First-principles data

HSE06 hybrid DFT predicts that SrCu2Al3 (P6/mmm) has a DOS within ~0.2 eV of E_F of 0.254 states/eV per atom, a VRH shear modulus G of 56.77 GPa, a modulus of elasticity (Hill average) of 136.3 GPa, a c11 of 141.7 GPa, a c12 of 28.06 GPa and a c13 of 50.08 GPa. r2SCAN meta-GGA gives Sb3AlNAs3 (Cm) (remark: doubtful: it relaxed to a cell whose proportions differ from the given one's by over 8%; without LO-TO splitting) a top zone-centre optical mode of 687 cm^-1. rev-vdW-DF2 gives SnSiSe4 (I-4) a VRH shear modulus G of 12.54 GPa, a modulus of elasticity (Hill average) of 31.42 GPa, a c11 of 35.27 GPa, a c12 of 4.54 GPa and a c13 of 22.13 GPa. HSE06 hybrid DFT predicts that Sc2Sn2O7 (C2/m) has a mass per unit volume of 4.619 g/cc, a nearest-neighbor distance averaged over all atoms of 1.962 angstrom, a cell parameter a of 6.516 angstrom, a b of 9.205 angstrom, a lattice parameter c of 5.373 angstrom and a cell angle beta (conventional cell) of 101.4 degrees. r2SCAN+rVV10 predicts that BaIrRhB2 (F222) has an atomic volume of 17 Å³ per atom. r2SCAN meta-GGA predicts that LiYSn2 (I4/mmm) has a mass per unit volume of 5.761 g/cc, a nearest-neighbor distance averaged over all atoms of 3.222 angstrom, a cell parameter a of 4.627 angstrom, a lattice parameter c of 8.973 angstrom and an average distance from the Li site to its 12 nearest neighbors of 3.239 angstrom. PET-OMAD-S (machine-learned potential) gives Zr2Nb2VN5 (P3m1) an atomic volume of 11 Å³ per atom. r2SCAN meta-GGA predicts that Ti3Co2Cu (P4/mmm) (-1.5% biaxial strain in the (001) plane) has a cell parameter a of 2.969 angstrom, a lattice parameter c of 9.196 angstrom, a mass per unit volume of 6.656 g/cc, a nearest-neighbor distance averaged over all atoms of 2.587 angstrom, a smallest first-neighbour distance of cobalt of 2.574 angstrom and a maximum distance from Co to its first-shell neighbors of 2.589 angstrom. TASK gives ordered Mg0.25Zn0.75Te (P-43m) a calculated lowest direct band-gap energy E_dir of 2.714 eV. Measurements on Mg0.25Zn0.75Te (alloy, F-43m) find a band gap of 2.4 eV (UV-vis-NIR transmittance). HSE06 hybrid DFT gives MgCu2Zn2O5 (R3m) a formation enthalpy of -1.2 eV atom⁻¹. r2SCAN meta-GGA gives La2ScSi2 (Immm) an atomic volume of 26 Å³ per atom. DFT-LDA gives GaB2 (P6/mmm) (remark: without LO-TO splitting) a top zone-centre optical mode of 901 cm^-1.